Computed values

With SCAN, we obtain for rhombohedral ordered Sc0.5In0.25Al0.25N in R-3m ([0001] axis strained uniaxially by -2%) a calculated E_gap of 1.8 eV.

With PW91, we obtain for Sr2TiNbO6 in P4/mmm (+1% uniaxial strain along [100]) a calculated E_gap of 0.0 eV.

Calculations on trigonal Cu-Ru-Al compound CuRu3Al2 in P-3m1 with DFT-LDA yield a calculated E_gap of 0.0 eV.

Calculations on antifluorite lithium telluride in Fm-3m with HSE06@PBE yield a calculated E_gap of 3.1 eV.

With optB88-vdW, we obtain for orthorhombic SnSe (tin monoselenide) in Cmcm (ε = -1.5% along [100], all other strain components zero) (remark: doubtful: the k-points may have missed a band edge, or a crossing of bands) a calculated E_gap of 0.4 eV. Experimentally, unstrained SnSe (orthorhombic GeSe-type, Pnma) has a band gap of 0.92 eV.

Calculations on a sheet of ordered NbSe1.5S0.5 with r2SCAN meta-GGA yield a calculated E_gap of 0.0 eV.

Calculations on tetragonal SnO2 (tin dioxide) in P42/nmc with DFT-LDA yield a calculated E_gap of 0.8 eV. Measurements on SnO2 (P42/mnm) find a band gap of 3.5 eV (n-type electrode).

With r2SCAN meta-GGA, we obtain for tetragonal ordered RuGe0.5Si0.5 in P4/mmm a calculated E_gap of 0.0 eV. Experimentally, RuGe0.5Si0.5 (alloy, P213) has a band gap of 0.2 eV (electrical transport).

Calculations on In4Al2N5P in P3m1 with HSEsol yield a calculated E_gap of 0.0 eV.

Calculations on monoclinic ordered Ge0.5Si0.5O2 in Pc ([010] axis strained uniaxially by +0.5%) with HSE06@PBE yield a calculated E_gap of 6.1 eV.

Calculations on hexagonal Rb2Te (rubidium telluride) in P63/mmc (at p = 1.5 GPa) with vdW-DF-cx yield a calculated E_gap of 1.9 eV. In the lab, Rb2Te (phase not stated) at ambient pressure shows a band gap of 3.3 eV.

With GGA-PBE, we obtain for orthorhombic zirconium iron silicide ZrFe6Si6 in Cmmm (remark: doubtful) a calculated E_gap of 0.0 eV.

With HSE06@PBE, we obtain for trigonal S (sulfur) in P3221 a calculated E_gap of 3.6 eV. As measured, S (Fddd) has a band gap of 2.65 eV (direct).

Calculations on monoclinic TiGe3O8 in C2/m ((010) biaxial strain, ε = -1%) with GGA-PBEsol yield a calculated E_gap of 1.7 eV.

Calculations on trigonal Be3CS in P3m1 ((0001) biaxial strain, ε = -2.4%) with PBE+D3(BJ) yield a calculated E_gap of 1.3 eV.

With PBE0, we obtain for trigonal ordered Ge0.75Si0.25 in P3m1 a calculated E_gap of 1.6 eV.

With HSE06+D3(BJ), we obtain for zincite (zinc oxide) a calculated E_gap of 2.5 eV. In the lab, it shows a band gap of 3.37 eV (wurtzite, bulk).

Calculations on trigonal HfSSe in P3m1 with r2SCAN+rVV10 yield a calculated E_gap of 1.0 eV.

With GLLB-SC, we obtain for 3C-silicon carbide in F-43m a calculated E_gap of 2.5 eV. In the lab, it shows a band gap of 2.4 eV (cubic 3C zincblende).

Calculations on orthorhombic ZnSc2S2Se2 in Cmm2 with HSEsol yield a calculated E_gap of 2.8 eV.

Calculations on Cu2HgSnS4 in Pmn21 with GGA-PBE yield a calculated E_gap of 0.0 eV. Experimentally, Cu2HgSnS4 (I-42m) has an optical gap of 0.9 eV (at an unstated temperature).

With GGA-PBE, we obtain for trigonal calcium magnesium arsenide CaMg2As2 in P-3m1 ((0001) biaxial strain, ε = -0.8%) a calculated E_gap of 1.3 eV.

Calculations on orthorhombic VNiGe2Si2 in F222 with DFT-LDA yield a calculated E_gap of 0.0 eV.

Calculations on tetragonal ordered Cd0.8Hg0.2Se in I-4m2 with HSE06 hybrid DFT yield a calculated E_gap of 1.1 eV.

Calculations on orthorhombic lanthanum lutetium zirconium oxide LaLuZr2O7 in Imma with r2SCAN0 yield a calculated E_gap of 5.7 eV.

With HSE06@PBE, we obtain for monoclinic MgZrO3 (magnesium zirconate) in Cm (biaxially strained by -3.6% in the (001) plane, cell otherwise fixed) a calculated E_gap of 4.8 eV.

Calculations on cubic boron phosphide with GW (G0W0@LDA) yield a calculated E_gap of 2.0 eV. Measurements on BP (F-43m) find a band gap of 2.0 eV (300 K).

Calculations on AlB5P6 in Amm2 (at 2 GPa) with DFT-LDA yield a calculated E_gap of 0.0 eV.

Calculations on cubic triniobium tin with r2SCAN+rVV10 yield a calculated E_gap of 0.0 eV. As measured, it has a band gap of 0 eV (A15, a metal, no gap).

With GGA-PBEsol, we obtain for Mo2ReS6 in P3m1 a calculated E_gap of 0.0 eV.

With PBE+D3(BJ), we obtain for Ta2Mo2Se7Te in P3m1 a calculated E_gap of 0.0 eV.

With GGA-PBE, we obtain for rhombohedral TiSi3O8 in R3m a calculated E_gap of 4.3 eV.